DFT results

Compound & Symmetry & Case & Functional & Result & experiment \\
\hline
Heusler NbRu$_2$Al & - & - & r2SCAN & density of states within about 0.2 eV of the Fermi energy 0.045 states/eV per atom & - \\
hcp rhodium & P6$_3$/mmc & at 4 GPa & LDA & density of states within about 0.2 eV of the Fermi energy 1.531 states/eV per atom; direction-averaged Drude plasma frequency 8.781 eV; intraband plasma frequency ω$_p$ (E ∥ ab) 8.221 eV; unscreened plasma frequency along c 9.805 eV; mean ρ$_0$ × λ over crystal directions 3.578 10⁻¹⁶ Ω m²; ρ$_{0λ}$ within the basal plane 4.408 10⁻¹⁶ Ω m² & Rh (Fm-3m): product of resistivity and mean free path = 4.5 10⁻¹⁶ Ω m² (film, by Fuchs' model, Fuchs-Sondheimer fit of resistivity against thickness); Rh (Fm-3m) at ambient pressure: plasma energy = 5.19 eV (from infrared Drude fit, optical), plasma energy = 4.16 eV (from infrared Drude fit, optical) \\
SnGeS4 & Cmmm & - & PBEsol & density of states within about 0.2 eV of the Fermi energy 0.154 states/eV per atom & - \\
SnGe5 & P3m1 & at 6 GPa & MS-B86bl & density of states within about 0.2 eV of the Fermi energy 0.030 states/eV per atom & - \\
BaAu2GaGe & I-4m2 & -2.25% biaxial strain in the (110) plane, other dimensions held & HSE06 & density of states within about 0.2 eV of the Fermi energy 0.359 states/eV per atom; E$_{strain}$ 10.45 meV atom⁻¹; average in-plane stress (σ$_{xx}$ + σ$_{yy}$)/2 (tensile > 0) -3.523 GPa & - \\
SrPd$_2$Pt$_2$Ag & Imm2 & - & HSEsol & density of states within about 0.2 eV of the Fermi energy 0.405 states/eV per atom & - \\
NiCo$_2$In$_3$ & P4/mmm & - & HSE12s & density of states within about 0.2 eV of the Fermi energy 0.210 states/eV per atom; near-E$_F$ spin polarization -7.71 %; maximum local spin moment 2.006 Bohr magnetons & - \\
CrFeB$_2$ & Amm2 & - & HSE06 & density of states within about 0.2 eV of the Fermi energy 0.236 states/eV per atom; near-E$_F$ spin polarization 3.72 %; maximum local spin moment 2.416 Bohr magnetons & - \\